DFT results

NiFe (C2/m) was studied in PET-OMat-S (machine-learned potential), where its volume equals 10.6 A^3/atom. In the lab, NiFe (P4/mmm) shows a volume of 11.49 Å³/atom (diffraction). Within DFT (PBE), SnHg2Zn2S5 (Imm2) is found to have an electron band mass of 0.41 m₀. YZn5 (P6/mmm) was studied in AM05, where its volume equals 16.0 A^3/atom. As measured, YZn5 (P6/mmm) has a volume of 17.00 Å³/atom (diffraction). TiMo (C2/m) (+2.25% uniaxial strain along [001], other dimensions held) was studied in EAM (force field), where its strain energy Es equals 5.305 meV per atom and its uniaxial stress σ (positive in tension) equals 4.375 GPa. SnSiO4 (Cmmm) was studied in DFT (PBEsol), where its lowest optical-branch frequency at the BZ center (negative for an imaginary mode) equals 135.0 cm⁻¹ and its mean high-frequency relative permittivity equals 4.080. CsSrClI2 (P4/mmm) was studied in MACE-MPA-0 (machine-learned potential), where its polycrystalline shear modulus in the Voigt-Reuss-Hill approximation equals 6.83 GPa, its Young's modulus (Voigt–Reuss–Hill average) equals 17.53 GPa, its C11 equals 31.00 GPa, its C12 equals 3.64 GPa, its C13 equals 2.70 GPa and its C33 equals 42.67 GPa. Zn4SeTe3 (P4mm) was studied in DFT-LDA, where its electron band mass equals 0.25 m₀. MoCSi (I4mm) was studied in LAK (remark: doubtful: it includes the strain energy of another functional's geometry), where its enthalpy of formation equals 0.59 eV per atom. InGaAsSb (Cm) was studied in DFT (PBE), where its volume equals 29.8 A^3/atom. Within DFT (PBE), Hg2SSe (P3m1) (+1.2% biaxial strain in the (0001) plane) is found to have a strain perpendicular to the (0001) plane of -0.953 %. Within r2SCAN+rVV10, MnSbS3 (R-3) (-2.4% biaxial strain in the (0001) plane, other dimensions held) is found to have a calculated Eg (direct) of 0.985 eV. GaFeO3 (R-3) (-4.5% uniaxial strain along [1-100], other dimensions held) was studied in PET-OMat-S (machine-learned potential), where its strain energy Es equals 23.58 meV per atom and its uniaxial stress σ (positive in tension) equals -17.01 GPa.